DFT results

r2SCAN+rVV10 run on ScSb3Te6 [P21/m] finished: volume = 32.5 Å³ per atom
r²SCAN run on In2SiO3 [C2/m] finished: net magnetic moment μ = 0.00 Bohr magnetons per atom
r²SCAN run on (331)-oriented full-Heusler ScPd2Pb surface finished: E_surf = 1.13 J/m^2
r²SCAN run on (10-12)-oriented Ti2Pb surface [No. 194] finished: E_vac − EF = 4.35 eV
r2SCAN+rVV10 run on TlTaS3 [No. 62] finished: calculated energy gap = 0.55 eV [experiment: band gap 0.78 eV (chain structure of edge-sharing double octahedra, powder, optical measurement)]
r2SCAN+D4 run on (100)-oriented LaTaN2S surface [No. 99] finished: E_surf = 1.15 J/m^2
r²SCAN run on YPdSbO5 [Pbam], no spin finished: density = 6.53 g/cm^3, atomization energy per atom = 5.08 eV/atom
r2SCAN+rVV10 run on MgAg4Bi2 [No. 143] finished: formation energy per atom = 0.10 eV/atom
r²SCAN run on Mn3Cu2Be11 [No. 221] finished: formation energy per atom = -0.04 eV/atom
r²SCAN run on Rh3V2O10 [No. 14] finished: density = 4.93 g/cm^3, energy relative to competing phases = 81 meV/atom, atomization energy per atom = 5.20 eV/atom, total DOS at the Fermi energy = 0.05 per eV per atom
r²SCAN run on MgBO2F [No. 29] finished: net magnetic moment μ = 0.00 Bohr magnetons per atom
r²SCAN run on (011)-oriented Zr3NbMo4N8 surface [No. 6] finished: E_surf = 2.01 J/m^2
r²SCAN run on (10-10)-oriented C14 Laves phase NbFe2 surface [No. 194] finished: E_vac − EF = 4.20 eV
r2SCAN+U run on Fe12V5O26(PO4) [No. 5] finished: modulus of rigidity (G) = 32 GPa, Young's modulus of elasticity = 90 GPa
r²SCAN run on Ba3SrO3 [P63/mmc] finished: volume = 24.1 Å³ per atom
r²SCAN run on Sr6Ni3O11 [No. 71] finished: density = 5.49 g/cm^3, energy relative to competing phases = 15 meV/atom, atomization energy per atom = 5.08 eV/atom, total DOS at the Fermi energy = 0.16 per eV per atom
r²SCAN run on ZrTi2NbVN5 [R3m] finished: modulus of rigidity (G) = 151 GPa, Young's modulus of elasticity = 382 GPa
r²SCAN run on Y7Ge [No. 14], no spin finished: formation energy per atom = -0.22 eV/atom
r²SCAN run on CaAl4As4S [P63mc] finished: net magnetic moment μ = 0.00 Bohr magnetons per atom
r²SCAN run on Rb2NiO3 [No. 63] finished: calculated energy gap = 0.44 eV
r²SCAN run on BaYCu2O5 [No. 123] finished: net magnetic moment μ = 0.00 Bohr magnetons per atom
diffusion Monte Carlo on cohesion (with LDA's fixed nodes) run on CaCl2F8 [C2/m] finished: DMC cohesive energy = 2.32 eV/atom
r²SCAN run on (100)-oriented MgCrC surface [No. 57] finished: E_surf = 1.08 J/m^2
G0W0 from r2SCAN run on YRhO3 [No. 62] finished: calculated difference between the direct and fundamental G0W0 band gaps without excitonic effects = 0.00 eV